Simulation summary

tetragonal Fe7 Si1 [I4/mmm] was studied in DFT-PBEsol, where its magnetic moment equals 1.70 μB/atom.
Within DFT-HSE06, orthorhombic C3 Sr2 [Pnnm] is found to have a calculated smallest direct gap of 2.358 eV and a hole mass (harmonic mean over directions) of 1.388 m_e.
Sc4AsO4 [I4/m] was studied in DFT-PBEsol, where its calculated band gap equals 0.00 eV.
Ca2MgSe3 [Immm] was studied in SCAN+rVV10, where its volume equals 24.1 Å³/atom.
Within DFT-r2SCAN, rhombohedral Rh [R-3m] (at 6 GPa) is found to have a change in volume of -2.010 %.
orthorhombic Bi1 O4 Sc1 [Cmmm] was studied in WC, where its median energy of the optical transitions equals 6.045 eV.
tetragonal Cu2 Ga1 In1 Pt4 [P4/mmm] was studied in PET-MAD-S 1.6 (machine-learned potential), where its formation energy equals -0.41 eV/atom.
When unstrained Ge3 Pt1 Sr1 (I4mm) is measured, a = 4.486, c = 10.136 Å (X-ray powder diffraction). tetragonal Ge3 Pt1 Sr1 [I4mm] (-3% biaxial strain in the (001) plane) was studied in DFT-r2SCAN, where its lattice constant a equals 4.379 Å, its lattice constant c equals 10.41 Å, its density equals 8.326 g/cm³, its mean distance to the nearest neighbour equals 2.636 Å, its shortest distance from Ge to its first shell of neighbours equals 2.473 Å and its longest distance from Ge to its first shell of neighbours equals 2.678 Å.
monoclinic Pt1 S2 Se2 V1 [Pm] was studied in rev-vdW-DF2, where its mean distance from the V site to its 6 nearest neighbours equals 2.481 Å.
Within HISS, B2 PdAl (+1% uniaxial strain along [111], other dimensions held) is found to have a density of states within about 0.2 eV of the Fermi level of 0.245 states/eV per atom, a mean Fermi velocity of 13.41 10⁵ m/s, an energy relative to the unstrained cell of 1.185 meV/atom and a uniaxial stress, positive in tension of 2.441 GPa.
rhombohedral Cd1 K2 P2 Rb2 [R-3m] was studied in DFT-r2SCAN, where its hole mass (harmonic mean over directions) equals 2.024 m_e, its shear modulus (Hill average) equals 7.79 GPa, its Young's modulus (Hill average) equals 20.16 GPa, its elastic constant C11 equals 28.66 GPa and its elastic constant C12 equals 11.49 GPa.
tetragonal Hg1 Mo1 O4 [I41/a] was studied in rVV10, where its density equals 7.402 g/cm³, its mean distance to the nearest neighbour equals 1.914 Å, its lattice constant a equals 5.312 Å, its lattice constant c equals 11.46 Å and its mean distance from the Hg site to its 4 nearest neighbours equals 2.469 Å.
trigonal Co9 Fe2 Pd1 [P3m1] was studied in DFT-PBEsol, where its lattice constant a equals 2.499 Å, its lattice constant c equals 24.26 Å, its density equals 9.471 g/cm³, its mean distance to the nearest neighbour equals 2.441 Å, its shortest distance from Pd to its first shell of neighbours equals 2.499 Å and its longest distance from Pd to its first shell of neighbours equals 2.659 Å.
LaSnSbO6 [P-31c] was studied in TM, where its volume equals 14.3 Å³/atom.
Within PET-OMat-S (machine-learned potential), ScPd2Al3 [P6/mmm] is found to have a formation energy of -0.76 eV/atom.
monoclinic O8 Se3 Te1 [Pm] (-1% uniaxial strain along [010]) was studied in DD-r²SCANH, where its onset of strong absorption (10 per μm) equals 5.981 eV, its reflectance at 589 nm equals 11.22 %, its refractive index at 589 nm equals 2.007, its extinction coefficient at 589 nm equals 0.000, its refractive index at 193 nm equals 3.106 and its extinction coefficient at 193 nm equals 0.664.
tetragonal Cd1 K2 Si1 Te4 [I-42m] (I-42m order with 33% unlike pairs) was studied in DFT-PBEsol, where its volume equals 31.3 Å³/atom.
cubic F6 Mo1 Nb1 [Fm-3m] was studied in PBEsol+DMFT, where its largest lasting moment of a d shell in the paramagnet equals 2.850 μB and its largest instantaneous moment of a d shell equals 2.932 μB.
Fe3RhSi4 [R3] was studied in DFT-r2SCAN (remark: doubtful), where its formation energy equals -0.39 eV/atom.
Within DFT-HSE06, orthorhombic Hf5 O2 Zn2 Zr1 [Amm2] is found to have a density of states within about 0.2 eV of the Fermi level of 0.389 states/eV per atom.
Within DFT-HSE06, trigonal Hg1 Pb1 Se4 Zn2 [P3m1] is found to have an electron effective mass of 0.61 m_e.
Within rev-vdW-DF2, triclinic F5 O2 Pd1 [P1] (-1.2% uniaxial strain along [001]) is found to have a volume of 12.6 Å³/atom.
Within MACE-MPA-0 (machine-learned potential), rhombohedral Co1 Ir2 Ru2 [R3m] is found to have a bulk modulus of 310 GPa.
Within SevenNet-0 (machine-learned potential), triclinic Cu2 H1 P1 Se4 [P1] (remark: without LO-TO splitting) is found to have a highest zone-center phonon of 1781 cm-1.